Calculated properties

compound	space group	case	expt.	theory	remark	conduction-band effective mass [m₀]
SnSi₃O₈	Cmmm, no. 65	+2.25% [010]/[001] shear strain	-	DFT (PBEsol)	-	0.35
Ga₄TeSe₃	P3m1, no. 156	+0.75% [11̄00]/[0001] shear strain	-	PBE+D3(BJ)	-	0.09
MoW₂O₉	P3̄m1, no. 164	-	-	r2SCAN meta-GGA	doubtful	0.25
Al₃InO₆	R3, no. 146	-	-	DFT (PBEsol)	-	0.36
γ-CuBr	F-43m	+2% biaxial strain in the (111) plane	unstrained CuBr (F-43m): electron mass 0.21 m_e (quoted handbook value)	DFT (PBEsol)	-	0.11
ZrSi₅N₈	R3̄m, no. 166	-	-	DFT (PBEsol)	-	0.47
Al₄PSbAs₂	I4̄, no. 82	(110) plane strained biaxially by +0.8%	-	r2SCAN meta-GGA	-	0.29
wolframite-type scandium tantalate	-	+1.5% uniaxial deformation along [001]	-	r2SCAN meta-GGA	doubtful	2.21